Calculated properties

We ran hybrid DFT (HSE06) on GaScMgO4 (R3m) and found that its calculated energy band gap is 4.97 eV.

We ran SevenNet-l3i5 (machine-learned potential) on IrPtSi (F-43m) and found that its mean atomic volume is 15.4 Å3/atom.

When Ta2N (P-3m1) (under uniaxial strain of -3.6% in the [0001] direction) is calculated with DFT (PBE), the DOS within ~0.2 eV of EF is 0.347 states/eV per atom and the average Fermi velocity is 6.795 10⁵ m/s.

We ran HSE06@PBE on KNbSe2 (P63/mmc) (-3% biaxial strain in the (0001) plane) and found that its calculated direct band gap is 1.728 eV.

Measurements on unstrained La2O3 (P-3m1) find a band gap of 6.0 eV. We ran HSE06@PBE on hexagonal La2O3 ((0001) biaxial strain, ε = +0.75%) and found that its calculated energy band gap is 5.64 eV.

We ran DFT (LDA) on BiCu (R-3m) (using the CuIn cell parameters) and found that its DOS within ~0.2 eV of EF is 0.308 states/eV per atom and its average Fermi velocity is 14.01 10⁵ m/s.

We ran DFT (PBEsol) on TaTiN2 (Imm2) and found that its DOS within ~0.2 eV of EF is 0.676 states/eV per atom and its average Fermi velocity is 2.495 10⁵ m/s.

As measured, unstrained AlLaO3 (R-3c) has a band gap of 5.6 eV (single crystal, optical measurement). When cubic perovskite AlLaO3 ((110) biaxial strain, ε = +3%) is calculated with AM05, the calculated energy band gap is 3.10 eV.

We ran DFT (LDA) on NiRbF3 (Pm-3m) and found that its isotropic shear modulus μ (Hill approximation) is 51.85 GPa, its Young's modulus (Voigt–Reuss–Hill average) is 133.6 GPa, its highest Γ-point phonon frequency of the simulation cell is 458.6 cm^-1, its largest atomic spin magnetic moment is 1.439 μ_B, its Poisson's ratio νH in the Hill approximation is 0.288 and its speed of sound (longitudinal, polycrystalline) is 5.686 km s⁻¹.

Experimentally, Ni3Nb (Pmmn) has a = 4.25, b = 5.11, c = 4.54 Å (diffraction, on the paper's own axes). When δ-Ni3Nb is calculated with DFT (PBEsol), the length of lattice vector a is 4.194 Å, the b is 5.043 Å, the lattice constant c is 4.493 Å, the calculated density is 9.402 g/cm3, the mean nearest-neighbour distance is 2.495 Å and the min. Ni–1NN distance is 2.485 Å.

We ran revPBE on SrAg2Si2 (I4/mmm) (+2% biaxial strain in the (001) plane) and found that its DOS within ~0.2 eV of EF is 0.331 states/eV per atom and its direction-averaged in-plane stress σip (positive for tension) is 1.917 GPa.

We ran DFT (PBE) on Hf2SrBaO6 (Fm-3m) and found that its mean atomic volume is 14.6 Å3/atom.

When In2PAs (P-4m2) is calculated with GFN1-xTB (tight binding), the bulk elastic modulus is 60 GPa.

When NbH (I4/mmm) (+0.75% biaxial strain in the (001) plane) is calculated with DFT (r2SCAN), the DOS within ~0.2 eV of EF is 0.377 states/eV per atom, the average Fermi velocity is 6.012 10⁵ m/s, the energy relative to the unstrained structure is 0.711 meV atom⁻¹ and the direction-averaged in-plane stress σip (positive for tension) is 2.190 GPa.

We ran PET-OMAD-S (machine-learned potential) on Al2Nb3Ti3C4 (P3m1) ((0001)-plane biaxial strain: +1.5%, cell clamped out of plane) and found that its energy relative to the unstrained structure is 6.905 meV atom⁻¹ and its direction-averaged in-plane stress σip (positive for tension) is 5.603 GPa.

When MoWSTe3 (Pmc21) is calculated with HSE06@PBE (remark: doubtful: the step to a band edge, which was taken from another method's bands, may not hold here), the calculated direct band gap is 1.268 eV.

When Ge3Sn (Cm) is calculated with DFT (PBE), the calculated density is 5.206 g/cm3, the mean nearest-neighbour distance is 2.551 Å, the length of lattice vector a is 15.65 Å, the b is 4.232 Å, the lattice constant c is 7.316 Å and the interaxial angle β in the conventional cell is 117.6 deg.

When BiCa4As (I4mm) (at p = 1 GPa) is calculated with DFT (PBE), the mean atomic volume is 30.4 Å3/atom.

When TiMoN2 (P63/mmc) is calculated with PET-OMAD-S (machine-learned potential), the mean atomic volume is 9.6 Å3/atom.

We ran DFT (PBEsol) on AlAuSSe (Cc) and found that its reciprocal of the direction-averaged inverse hole effective mass is 0.357 m₀.

We ran PET-OMat-S (machine-learned potential) on AlCo (R-3m) and found that its mean atomic volume is 12.4 Å3/atom.

We ran DFT (PBE) on Al2NP (P-6m2) and found that its reciprocal of the direction-averaged inverse hole effective mass is 1.197 m₀.

When Co7Mo3Nb2W (R3m) is calculated with DFT (PBE) (remark: doubtful: it includes the strain energy of another functional's geometry), the formation energy is -0.06 eV atom⁻¹.

In the lab, YLiCs2Cl6 (Fm-3m) shows a band gap of 7.5 eV (estimate from optical spectroscopy). When elpasolite YLiCs2Cl6 (Fm-3m) is calculated with GW (G₀W₀@PBE), the calculated energy band gap is 7.75 eV.